Li2Ba2BiAs (space group P-6m2) | r²SCAN | cell volume per atom: 30.4 Å^3/atom
monoclinic scandium tantalate (ScTaO4) (space group C2/m) | BEEF-vdW | cell volume per atom: 14.1 Å^3/atom
orthorhombic ScIr2CuB2 (space group Cmmm) | GGA-PBEsol | lowest ω_opt(Γ) (< 0 if imaginary): 64.62 1/cm
tetragonal Mo2IrSi3 (space group P4/mmm) | MACE-MPA-0 (machine-learned potential) | modulus of rigidity (Hill average): 37.41 GPa | VRH Young's modulus: 106.2 GPa | elastic modulus C11: 224.3 GPa | elastic modulus C12: 200.4 GPa | elastic modulus C13: 189.7 GPa | elastic modulus C33: 430.1 GPa
trigonal Re2SSe3 (space group P-3m1) | rVV10 | cell volume per atom: 20.1 Å^3/atom
NaCuC2 (space group P4/mmm), +1% biaxial strain in the (110) plane | PET-OMAD-S (machine-learned potential) | strain energy: 2.613 meV atom⁻¹ | average in-plane stress (tensile positive): 2.395 GPa
CrB-type ScSi (space group Cmcm), -3% uniaxial strain along [010], other dimensions held | HISS (remark: without LO-TO splitting) | highest-frequency Γ mode without LO–TO splitting: 432 1/cm
BaPdCuGa (space group R3m) | GGA-PBEsol (remark: doubtful) | ħω_p,c: 2.767 eV | ρ_0 × λ (∥ c): 29.16 10⁻¹⁶ Ω m²
monoclinic YHTeSe (space group Pm) | rVV10 | E_f: -0.94 eV atom⁻¹
zircon-type yttrium orthovanadate | r²SCAN | unit-cell edge length a: 7.128 Å | c-axis lattice parameter: 6.285 Å | crystal density: 4.240 g cm⁻³ | nearest-neighbor distance averaged over all atoms: 1.806 Å | minimum distance from Y to its nearest neighbors: 2.303 Å | maximum distance from Y to its first-shell neighbors: 2.435 Å; vs observed: a = 7.123, c = 6.291 Å (zircon), density 4.22 g/cm³ (298 K)
monoclinic Ca2Os2Ge2C (space group C2/m), +2.4% shear strain between [010] and [001] | r²SCAN | lowest ω_opt(Γ) (< 0 if imaginary): 104.6 1/cm
trigonal BaCa2Bi2 (space group P-3m1) | r²SCAN | E_f: -1.14 eV atom⁻¹
trigonal Zn4S3Se (space group P3m1) | Stillinger-Weber (force field) | cell volume per atom: 20.6 Å^3/atom
cubic Pd7Cd (space group Fm-3m), +2.4% uniaxial strain along [110], other dimensions held | MACE-MPA-0 (machine-learned potential) (remark: without LO-TO splitting) | highest-frequency Γ mode without LO–TO splitting: 195 1/cm
tetragonal Ba4BiTe2Br (space group I4/mmm) | GGA-PBEsol (remark: doubtful) | electron effective mass m*: 0.34 m_e
monoclinic K2RbSc3Se6 (space group Cm) | GGA-PBEsol | lowest ω_opt(Γ) (< 0 if imaginary): 78.90 1/cm | average high-frequency dielectric constant: 6.683 | zero-frequency electronic refractive index (directional average): 2.585
BaPdPO6 (space group P312) | GGA-PBEsol | near-Fermi-level density of states (DOS, window half-width ≈ 0.2 eV): 0.566 states/eV per atom | modulus of rigidity (Hill average): 46.52 GPa | VRH Young's modulus: 123.0 GPa | elastic modulus C11: 224.2 GPa | elastic modulus C12: 108.3 GPa | elastic modulus C13: 63.90 GPa
tetragonal In2OTe2 (space group I41md) | r²SCAN+D3(BJ) | cell volume per atom: 39.1 Å^3/atom
rhombohedral CsBiSTe (space group R3m) | PBEsol+D3(BJ) | electron effective mass m*: 0.16 m_e
orthorhombic NiZnGa (space group Pmmm) | SevenNet-0 (machine-learned potential) | E_f: -0.30 eV atom⁻¹
orthorhombic TaNb2Hg6In3 (space group Cmmm) | BEEF-vdW | cell volume per atom: 24.7 Å^3/atom
trigonal HfSeTe (space group P-3m1) | r²SCAN+rVV10 | near-Fermi-level density of states (DOS, window half-width ≈ 0.2 eV): 0.204 states/eV per atom
tetragonal InAl2BN4 (space group P-42m), at 2.5 GPa | r²SCAN | unit-cell edge length a: 4.365 Å | c-axis lattice parameter: 4.256 Å | crystal density: 4.825 g cm⁻³ | nearest-neighbor distance averaged over all atoms: 1.771 Å | minimum distance from Al to its nearest neighbors: 1.905 Å | maximum distance from Al to its first-shell neighbors: 1.905 Å
rhombohedral Sc4Ga3N7 (space group R3m), on the lattice of Sc4In3N7 | GGA-PBEsol | lowest ω_opt(Γ) (< 0 if imaginary): -220.5 1/cm
SnHfSSe3 (space group P3m1) | rVV10 | bulk elastic modulus: 36 GPa
tetragonal PdAu3Zn4 (space group P4/mmm) | PET-OMAD-S (machine-learned potential) | cell volume per atom: 14.9 Å^3/atom
monoclinic In3BP3As (space group Cm) | GFN1-xTB (tight binding) | lowest ω_opt(Γ) (< 0 if imaginary): -123.3 1/cm
tetragonal Zr2AuGa (space group P4/mmm) | r²SCAN | E_f: -0.59 eV atom⁻¹
orthorhombic In5Sb3Se3 (space group Pmm2) | GGA-PBEsol | lowest ω_opt(Γ) (< 0 if imaginary): 25.08 1/cm
Bi2WO6 (space group Aea2) | GGA-PBEsol (remark: without LO-TO splitting) | highest-frequency Γ mode without LO–TO splitting: 970 1/cm; vs observed: Bi2WO6 (orthorhombic Aurivillius, Pca21): highest zone-centre phonon 816 cm⁻¹ (powder, 300 K, Raman)
TaHfInC (space group P-3m1) | MACE-MPA-0 (machine-learned potential) | elastic modulus C44: 85.65 GPa | ν (Hill average): 0.261 | polycrystalline P-wave velocity: 4.880 km s⁻¹ | S-wave velocity of the polycrystalline material: 2.774 km s⁻¹ | Debye characteristic temperature from elastic data: 358.4 K
orthorhombic GaAl3SbAs3 (space group Pmm2) | GGA-PBEsol | modulus of rigidity (Hill average): 37.22 GPa | VRH Young's modulus: 94.05 GPa | frequency of the highest optical mode at Γ in the computed cell: 365.1 1/cm | ΔH_mix relative to GaAl3As4 (Pmm2) and GaAl3Sb4 (Pmm2): 10.77 meV atom⁻¹ | ν (Hill average): 0.263 | H_V (empirical estimate): 5.620 GPa